Computed values

Crystal, Space group, System, Theory, Remark, Result, experimental value
4H-ZnS, P63mc, under biaxial strain of +2.4% in the (0001) plane, hybrid DFT (HSE06), -, computed direct band gap 3.269 eV, "unstrained ZnS (4H, P63mc): band gap = 3.85 eV"
HfVSe4, P2/m, -, DFT (LDA), -, V/N 20.4 A^3/atom, -
LaAuPdGe2, I-4m2, -, r2SCAN-L, doubtful: it includes the strain energy of another functional's geometry, E_form -0.70 eV per atom, -
Cu2Au, Cmcm, -, DFT-PBEsol, -, E_form -0.03 eV per atom, -
Ba2Al3InO8, P3, -, DFT-PBEsol, -, me* 0.46 m_e, -
Cs3AuC4N4, R3c, -, hybrid DFT (HSE06), -, computed bandgap energy 5.47 eV, -
GePtS2Se2, Imm2, -, PET-OMat-S (machine-learned potential), -, G_Hill 29.87 GPa; Young's modulus (Voigt–Reuss–Hill average) 73.53 GPa; Poisson's ratio from the Hill-averaged bulk and shear moduli 0.231; longitudinal wave velocity of the polycrystalline aggregate 3.732 km s⁻¹; vt (polycrystal) 2.208 km s⁻¹; θD from elastic constants 259.4 K, -
ScAsO3, R3m, -, DFT (LDA), -, directional harmonic mean hole mass ⟨1/mh*⟩⁻¹ 1.754 m_e; G_Hill 33.10 GPa; Young's modulus (Voigt–Reuss–Hill average) 89.29 GPa; C11 196.7 GPa; C12 117.6 GPa, -
TiNb2Sn, P42/mmc, -, MACE-MPA-0 (machine-learned potential), without LO-TO splitting, top zone-centre optical mode 261 cm-1, -
NaAcSbH, P-6m2, -, DFT-PBEsol, -, V/N 22.8 A^3/atom, -
hcp Ti, -, +2% uniaxial deformation along [0001], MS-PBEl, -, density of states N(E) averaged over approximately EF ± 0.2 eV 1.004 states/eV per atom; mean magnitude of the group velocity on the Fermi surface 2.924 10⁵ m/s; ΔE vs. the undeformed cell 2.066 meV atom⁻¹; axial stress under uniaxial loading (tensile positive) 3.416 GPa, -
hcp Ru, -, -, DFT-PBEsol, -, V/N 13.3 A^3/atom, volume = 13.57 Å³/atom (diffraction)